At the optB88-vdW level, the platinum telluride PtTe (R3̄m) shows a density of states within about 0.2 eV of the Fermi energy of 0.516 states/eV per atom and a ⟨vF⟩ of 7.231 10⁵ m/s. According to rSCAN, the aluminum nitride AlN (P6̄m2) has an energy relative to wurtzite of 888.4 meV per atom. At the DFT (PBEsol) level, phenacite-type Ge₃N₄ shows a Hill shear modulus of 79.72 GPa, an aggregate Young's modulus Y (VRH) of 209.4 GPa, a C11 of 295.3 GPa, a C12 of 155.6 GPa and a C13 of 94.14 GPa. Experimentally, Ge3N4 (γ, spinel, Fd-3m) has a shear modulus of 141 GPa (nanoindentation). According to GFN1-xTB (tight binding), the indium aluminum nitride In₅AlN₆ (P3m1) ((0001) in-plane biaxial strain of +1.5%) has an average volume per atom of 16.8 Å3/atom. According to DFT (PBEsol), the cobalt zinc oxide CoZnO₂ (Cm) ((001) in-plane biaxial strain of -1%) (remark: doubtful) has a density of states within about 0.4 eV of the Fermi energy of 0.444 states/eV per atom and a spin polarisation of the electronic states near the Fermi level of -88.56 %. According to DFT (PBEsol), hcp Re (P6₃/mmc) has a density of states within about 0.2 eV of the Fermi energy of 0.785 states/eV per atom and a melting temperature of 3150 K. Experimentally, it has a melting point of 3186 °C (hcp). According to r2SCAN meta-GGA, W₃TiS₄Te₄ (Pm) (remark: doubtful: it includes the strain energy of another functional's geometry) has a formation energy from the elements of -0.54 eV per atom. According to optB86b-vdW, the hafnium vanadium oxide HfVO₄ (I4₁md) has a net spin moment of 0.17 Bohr magnetons per atom. At the GFN1-xTB (tight binding) level, 10H-SiC (P3m1) (uniaxial [0001] strain of -1%) shows a reciprocal of the direction-averaged inverse hole effective mass of 0.901 m_0, a strain energy per atom of 1.520 meV per atom and a stress along the uniaxial loading direction (positive for tension) of -4.318 GPa. Experiment gives unstrained SiC (phase not stated) a hole mass of 1 m_e (mean value). At the MACE-MPA-0 (machine-learned potential) level, the strontium ruthenium oxide Sr₃Ru₂O₇ (I4/mmm) (uniaxial [001] strain of -1.2%) shows a strain energy per atom of 0.780 meV per atom and a stress along the uniaxial loading direction (positive for tension) of -1.550 GPa. According to r2SCAN meta-GGA, the sodium lithium magnesium fluoride NaLiMg₂F₆ (Amm2) (under an applied pressure of 5 GPa) has a unit-cell edge length a of 7.147 Å, a b of 2.888 Å, a c-axis lattice parameter of 9.335 Å, a calculated density of 3.319 g/cm3, an average nearest-neighbor distance ⟨dNN⟩ of 1.977 Å and a minimum first-shell distance around Na of 2.199 Å. According to HSE06@PBE, ZnCdSn2O6 (R3) (+3.6% uniaxial strain along [0001], other dimensions held) has a calculated band-gap energy of 2.58 eV. According to DFT (PBEsol), Li4GaBSb2 (R-3m) has a density of states within about 0.4 eV of the Fermi energy of 0.213 states/eV per atom. According to MS2, the tantalum niobium carbide TaNbC (P3m1) (P3m1 configuration, 33% heteroatomic pairs) has a density of states within about 0.4 eV of the Fermi energy of 0.333 states/eV per atom. According to DFT (PBEsol), GaAlN2 (P4/mmm) has an average volume per atom of 8.9 Å3/atom. At the DFT (PBEsol) level, ZrSi₅C₃Ge₃ (Pm) shows an average distance from the Zr site to the atoms in its nearest-neighbour shell of 2.326 Å. According to HSE06@PBE, the indium gallium selenide InGaSe₂ (P3m1) has a calculated band-gap energy of 1.18 eV. At the DFT (PBEsol) level, WMoN2 (P3m1) (-0.5% biaxial strain in the (10-10) plane) shows an average volume per atom of 9.9 Å3/atom. At the SCAN level, the hafnium titanium oxide HfTiO₄ (I4̄m2) ((110) in-plane biaxial strain of +1%) shows a calculated Eg (direct) of 2.929 eV. According to optB86b-vdW, the hafnium tantalum oxide HfTa₂O₆ (P3̄m1) has a density of states within about 0.2 eV of the Fermi energy of 0.331 states/eV per atom. At the DFT (PBE) level, Co₈NiB₂Si₄ (I4̄2m) shows a unit-cell edge length a of 8.560 Å and a c-axis lattice parameter of 4.154 Å. According to DFT (PBE), TeO2 (P43212) has a bulk modulus of 42 GPa. Experiment gives TeO2 (P43212) a bulk modulus of 43.22 GPa (tetragonal, 298 K, isothermal, Hill average from single-crystal constants, ultrasonic pulse). At the DFT (PBEsol) level, rock-salt YAs (Fm-3m) shows a density of states within about 0.2 eV of the Fermi energy of 0.117 states/eV per atom, a Drude plasma energy ħω_p averaged over directions of 2.557 eV and a mean ρ0 × λ over crystal directions of 54.96 10⁻¹⁶ Ω m². According to DFT (PBE), Li₄SrSe₂Br₂ (P4/mmm) (uniaxial [110] strain of +0.75%) has a reciprocal of the direction-averaged inverse hole effective mass of 0.856 m_0, a strain energy per atom of 0.152 meV per atom and a stress along the uniaxial loading direction (positive for tension) of 0.292 GPa. At the DFT-LDA level, Mg3Se2S (Imm2) (remark: doubtful) shows a reciprocal of the direction-averaged inverse hole effective mass of 0.989 m_0. According to PET-OMat-S (machine-learned potential), As (Im3̄m) (remark: doubtful: it includes the strain energy of another functional's geometry) has a relative total energy (Pm3̄m phase taken as zero) of 342.9 meV per atom. At the DFT (PBE) level, the yttrium bismuth indium oxide YBiIn₂O₆ (P3̄m1) ((0001) in-plane biaxial strain of +4.5%) shows an electron band mass of 0.62 m_0. At the DFT-LDA level, Ni3Pb2S2 (R-3m) (+1.5% biaxial strain in the (0001) plane) shows an average volume per atom of 16.8 Å3/atom. Experimentally, unstrained Ni3Pb2S2 (R-3m) has a volume of 17.51 Å³/atom (diffraction). According to HSE06@PBE, the lead hafnium zirconium oxide Pb₂HfZrO₆ (I4/m) has a calculated Eg (direct) of 3.316 eV. According to r2SCAN meta-GGA, LaYNi2O6 (Pmc21) has a net spin moment of 0.20 Bohr magnetons per atom. At the SevenNet-l3i5 (machine-learned potential) level, GaAlNAs (P3m1) (+1% biaxial strain in the (0001) plane) shows an average volume per atom of 17.1 Å3/atom. At the PET-MAD-S 1.6 (machine-learned potential) level, ZnGeN₂ (P3m1) shows an average volume per atom of 11.5 Å3/atom. Measurements on ZnGeN2 (Pna21) find a volume of 11.40 Å³/atom (diffraction).